{"formula": "GeSi3C3Sn", "sg": "P3m1", "case": "neutral C vacancy (site 2 of 6), 48-atom cell", "xc": "r²SCAN+SOC", "density of states within about 0.4 eV of the Fermi energy [states/eV per atom]": 0.117}
{"formula": "PdPt6Sn", "sg": "P4/mmm, No. 123", "case": "Sn(Pt)⁰ (next to 4 Pd and 8 Pt), 32-atom host supercell", "xc": "MS-B86bl", "density of states within about 0.4 eV of the Fermi energy [states/eV per atom]": 0.897}
{"formula": "Au7Ca3Pd2", "sg": "C2/m, No. 12", "case": "(100) facet, 9.0 Å thick film", "xc": "r²SCAN+SOC", "remark": "doubtful: it includes the strain energy of another functional's geometry", "surface energy per unit area [J m⁻²]": 0.99}
{"formula": "Al3Cr", "case": "thin film exposing the (0001) face, around 9 angstroms thick, outermost aluminum swapped out for zinc", "xc": "PBEsol+DMFT", "long-time d-shell moment in the paramagnet (maximum over sites) [μB]": 4.069, "largest instantaneous d-shell moment m_inst [μB]": 4.185}
{"formula": "Fr2WBr6", "sg": "Fm-3m", "xc": "PET-MAD-S 1.6 (machine-learned potential)", "remark": "without LO-TO splitting", "highest optical phonon frequency at Γ [cm^-1]": 205}
{"formula": "Ag3AsO4", "sg": "R3c, No. 161", "experimental value": "Ag3AsO4 (P-43n): optical gap 1.55 eV (from a Tauc plot for direct transitions, at an unstated temperature, by diffuse reflectance, on a powder)", "xc": "HSE06", "theoretical largest eigenvalue gap in the neighborhood of the Fermi level [eV]": 1.488, "theoretical energy gap between occupied and unoccupied states [eV]": 1.488}
{"formula": "La3Cr2N6", "sg": "I4/mmm", "case": "(101) surface, 7.5 Å film", "xc": "PBEsol", "work function Φ [eV]": 3.50}
{"formula": "Li2SiO3", "sg": "Cmc21", "experimental value": "formation enthalpy -1649.5 kJ/mol (orthorhombic, 298.15 K)", "xc": "PBEsol+D3(BJ)", "remark": "doubtful: it includes the strain energy of another functional's geometry", "formation energy [eV/atom]": -2.59}